{"compound": "Ti₃MoN₂", "space_group": "Imm2", "system": "neutral titanium self-interstitial (Tiᵢ), -3% biaxial strain in the (001) plane ({001} in the parent tetragonal cell), 30-atom supercell, referenced to the pure elements", "method": "PET-MAD-S 1.6 (machine-learned potential)", "E_f [eV]": 3.95}
{"compound": "IrGe (001) surface", "space_group": "Pnma", "system": "thickness t = 6.3 Å", "method": "r²SCAN+rVV10", "work function Φ [eV]": 4.90}
{"compound": "MnAlO₃", "space_group": "P1̄", "system": "fluorine at the oxygen position (F_O) (site 2 of 3), on 1 of 18 sublattice sites", "method": "r2SCAN meta-GGA", "substitution energy E_sub [eV]": -0.55}
{"compound": "TaNbO5", "space_group": "Pm", "method": "HSEsol", "computed width of the largest electronic gap close to EF [eV]": 3.091, "computed gap between the highest occupied and lowest unoccupied levels [eV]": 3.091}
{"compound": "Y₂O₃ (010) surface", "space_group": "Pccn", "system": "thickness t = 6.1 Å", "method": "DFT (PBEsol)", "ionization energy [eV]": 5.74}
{"compound": "Ga₂AlP₂Sb", "space_group": "Imm2", "system": "neutral gallium vacancy (V_Ga) (next to 4 P), -2.25% biaxial strain in the (001) plane ({001} in the parent tetragonal cell), 30-atom supercell, referenced to the pure elements", "method": "PW91", "remark": "doubtful: it includes the strain energy of another functional's geometry", "E_f [eV]": 2.71}
{"compound": "TiNbC₂ (110) surface", "space_group": "P4/mmm", "system": "thickness t = 6.6 Å", "method": "DFT (PBEsol)", "work function Φ [eV]": 3.77}
{"compound": "InAl2P3", "space_group": "P3m1", "system": "(11-20) surface, 6.0 Å film", "method": "DFT-LDA", "computed band-gap energy [eV]": 0.57}
{"compound": "CuPt-ordered In₀.₅Ga₀.₅Sb (112̄0) surface", "space_group": "R3m", "system": "thickness t = 6.8 Å", "method": "DFT (PBE)", "surface energy σ [J/m2]": 0.39}
{"compound": "hexagonal La2O3", "space_group": "P-3m1", "system": "(11-20) surface, 5.9 Å film", "method": "DFT (PBEsol)", "ionization energy [eV]": 3.74}
{"compound": "GePbSi₂C₃Sn", "space_group": "Pm", "method": "MACE-MPA-0 (machine-learned potential)", "G_Hill [GPa]": 41.48, "Hill-averaged Young's modulus [GPa]": 109.6, "maximum zone-centre vibrational frequency of the computational cell [1/cm]": 621.2, "mixing energy relative to GeSi₃C₃Sn and GePb₃C₃Sn in the Pmm2 structure [meV/atom]": 66.58, "ν (Hill average)": 0.321, "longitudinal wave speed cL in a polycrystal [km s⁻¹]": 5.005}
{"compound": "rhombohedral BiI₃", "space_group": "R3̄", "system": "two-dimensional crystal, 4L", "method": "HSE06+D3(BJ)", "computed band-gap energy [eV]": 3.05, "observed": "BiI3 (6-layer polytype, R-3): band gap = 2.8 eV (film, 1 layer, scanning tunnelling spectroscopy)"}
{"compound": "In₂Al₃B₃N₈", "space_group": "Pm", "method": "rev-vdW-DF2", "cell volume per atom [Å^3/atom]": 9.9}
{"compound": "ordered Hf₀.₅Ti₀.₅Si₂", "space_group": "F222", "method": "DFT (PBEsol)", "E_form [eV/atom]": -0.62}
{"compound": "SrPtAs (112̄0) surface", "space_group": "P6₃/mmc", "system": "thickness t = 6.3 Å", "method": "DFT-LDA", "remark": "doubtful", "density of electronic states g(E) within roughly 0.4 eV on either side of the Fermi level [states/eV per atom]": 0.868}
{"compound": "CdBe₃SSe₃", "space_group": "R3m", "system": "neutral antisite cadmium on the sulfur sublattice (Cd_S), supercell size: 32 atoms", "method": "PBE0@PBE", "remark": "doubtful", "total spin moment ms of the cell [Bohr magnetons]": 2}
{"compound": "Ga2Se3", "system": "(010) film, about 12 Å thick", "method": "HSE06@PBE", "computed Eg^dir [eV]": 2.258}
{"compound": "Ca₂BiNbO₆", "space_group": "Amm2", "system": "tungsten at the niobium position (W_Nb), on 1 of 4 sublattice sites", "method": "r2SCAN meta-GGA", "remark": "doubtful", "largest local magnetic moment (spin contribution) [Bohr magnetons]": 0.267}
{"compound": "Cd₃HgSTeSe₂", "space_group": "Cm", "method": "DFT (PBEsol)", "polycrystalline transverse sound velocity [km s⁻¹]": 1.533, "θD from elastic constants [K]": 167.8}
{"compound": "Sr₂FeO₄", "system": "(001) surface slab, approximately 12 Å thick, indexed in the ordered unit cell, with Pb on the outermost Sr sites", "method": "DFT (PBE)", "work function Φ [eV]": 3.64}
{"compound": "RbKCu₂O₄", "space_group": "Amm2", "method": "MACE-MPA-0+D3(BJ) (machine-learned potential)", "remark": "doubtful: it relaxed to a cell whose proportions differ from the given one's by over 8%; without LO-TO splitting", "highest phonon wavenumber at q = 0 (without LO–TO splitting) [1/cm]": 677}
{"compound": "Al6SbAs5", "space_group": "P31m", "system": "(10-10) surface, 12.2 Å film", "method": "HSE06@PBE", "computed band-gap energy [eV]": 1.98}
{"compound": "BiSb₃Se₂Te₄", "space_group": "Pm", "system": "two-dimensional crystal, 2L", "method": "HSE06@PBE", "ionization energy [eV]": 4.88}
{"compound": "RuAl₂ (110) surface", "space_group": "I4/mmm", "system": "thickness t = 17.8 Å", "method": "DFT (PBE)", "work function Φ [eV]": 4.38}